{"formula": "tetragonal ordered ZnS0.5Te0.25Se0.25", "sg": "I-42m", "xc": "PET-OMAD-S (machine-learned potential)", "average volume per atom [Å³/atom]": 22.0}
{"formula": "monoclinic NaAgAuAs", "sg": "C2/m", "case": "2/2 superlattice", "xc": "PET-OMAD-S (machine-learned potential)", "remark": "doubtful: it relaxed to a cell whose proportions differ from the given one's by over 8%", "average volume per atom [Å³/atom]": 19.5}
{"formula": "hexagonal ZrC", "sg": "P63mc", "xc": "MACE-MPA-0 (machine-learned potential)", "average volume per atom [Å³/atom]": 15.3, "measured": "ZrC (Fm-3m): volume 12.98 Å³/atom (298 K, diffraction)"}
{"formula": "tetragonal Sr4As2O", "sg": "I4/mmm", "xc": "r²SCAN", "average volume per atom [Å³/atom]": 27.6}
{"formula": "orthorhombic CoNiB2", "sg": "Amm2", "xc": "LDA", "average volume per atom [Å³/atom]": 7.5}
{"formula": "Cd2MgZnO4", "sg": "P-4m2", "case": "1 + 1 superlattice", "xc": "MACE-MPA-0 (machine-learned potential)", "average volume per atom [Å³/atom]": 14.5}
{"formula": "PdSnTe2", "sg": "P21/m", "xc": "PBEsol", "average volume per atom [Å³/atom]": 27.0}
{"formula": "orthorhombic TaWMo4", "sg": "Cmmm", "case": "1/1 superlattice", "xc": "PBEsol", "average volume per atom [Å³/atom]": 15.8}
{"formula": "HgZnSSe", "sg": "P3m1", "xc": "PBEsol", "average volume per atom [Å³/atom]": 23.9}
{"formula": "CuPt-ordered GaSb0.5As0.5", "sg": "R3m", "xc": "PBE", "average volume per atom [Å³/atom]": 27.2}
{"formula": "monoclinic Pd2CoNiGe2Si2", "sg": "Pm", "case": "2/2 superlattice", "xc": "MACE-MPA-0 (machine-learned potential)", "average volume per atom [Å³/atom]": 14.1}
{"formula": "orthorhombic AlAg", "sg": "Pmma", "case": "1/1 superlattice", "xc": "EAM (force field)", "average volume per atom [Å³/atom]": 16.9, "measured": "AlAg (R-3m): volume 17.18 Å³/atom (diffraction)"}
{"formula": "trigonal ordered ZnTe0.25S0.25Se0.5", "sg": "P3m1", "case": "1/1 superlattice", "xc": "r²SCAN", "average volume per atom [Å³/atom]": 23.3}
{"formula": "tetragonal CrFe", "sg": "P4/mmm", "case": "3/3 superlattice", "xc": "SevenNet-0 (machine-learned potential)", "average volume per atom [Å³/atom]": 11.7}
{"formula": "hexagonal EuTl2", "sg": "P63/mmc", "xc": "PBEsol", "average volume per atom [Å³/atom]": 28.5, "measured": "volume 29.14 Å³/atom (diffraction)"}
{"formula": "trigonal ordered Mg0.25Cd0.25Zn0.5O", "sg": "P3m1", "case": "1/1 superlattice", "xc": "SevenNet-0 (machine-learned potential)", "average volume per atom [Å³/atom]": 13.4}
{"formula": "trigonal HfMoCN", "sg": "P-3m1", "case": "2/2 superlattice", "xc": "PBE", "average volume per atom [Å³/atom]": 11.5}
{"formula": "monoclinic ordered Zn0.25Cd0.25Hg0.5S", "sg": "Pm", "case": "3/3 superlattice", "xc": "PBEsol", "average volume per atom [Å³/atom]": 23.6}
{"formula": "tetragonal Fe2Ni2Co", "sg": "P4/n", "case": "2/2 superlattice", "xc": "MEAM (force field)", "average volume per atom [Å³/atom]": 11.4}
{"formula": "rhombohedral As2FeGaO6", "sg": "R3m", "xc": "MACE-MPA-0 (machine-learned potential)", "remark": "not the ground state", "average volume per atom [Å³/atom]": 13.6}
{"formula": "Sn2Pb2Se2TeS", "sg": "P4/mmm", "case": "2 + 2 superlattice", "xc": "SevenNet-l3i5 (machine-learned potential)", "average volume per atom [Å³/atom]": 29.6}
{"formula": "tetragonal AlPS2Se2", "sg": "P-4", "xc": "PBE+D3(BJ)", "average volume per atom [Å³/atom]": 24.8}
{"formula": "MgLa2O4", "sg": "I4/mmm", "xc": "MACE-MPA-0 (machine-learned potential)", "average volume per atom [Å³/atom]": 13.8}
{"formula": "GdN", "sg": "Fm-3m", "xc": "PBEsol", "average volume per atom [Å³/atom]": 14.9, "measured": "volume 15.62 Å³/atom (diffraction)"}
{"formula": "tetragonal LiSbS2", "sg": "P4/mmm", "xc": "PBE", "average volume per atom [Å³/atom]": 20.2}
{"formula": "tetragonal TiSnO4", "sg": "P-421m", "case": "2/2 superlattice", "xc": "r²SCAN", "average volume per atom [Å³/atom]": 11.3}
{"formula": "rhombohedral YbRbSSe", "sg": "R3m", "xc": "PBEsol", "average volume per atom [Å³/atom]": 27.4}
{"formula": "CuNiMnIn", "sg": "P4/nmm", "case": "1 + 1 superlattice", "xc": "PET-OMat-S (machine-learned potential)", "average volume per atom [Å³/atom]": 14.3}
{"formula": "trigonal ordered Cd0.25Hg0.25Zn0.5Se", "sg": "P3m1", "case": "1/1 superlattice", "xc": "PBE", "average volume per atom [Å³/atom]": 26.9}
{"formula": "rhombohedral LaYCF", "sg": "R-3m", "case": "4/4 superlattice", "xc": "optB88-vdW", "average volume per atom [Å³/atom]": 18.0}
{"formula": "ZnCCo3", "sg": "Pm-3m", "xc": "PBE", "average volume per atom [Å³/atom]": 10.4}
{"formula": "orthorhombic InBAl2Sb2AsP", "sg": "Pmm2", "case": "1/1 superlattice", "xc": "MACE-MPA-0 (machine-learned potential)", "average volume per atom [Å³/atom]": 24.2}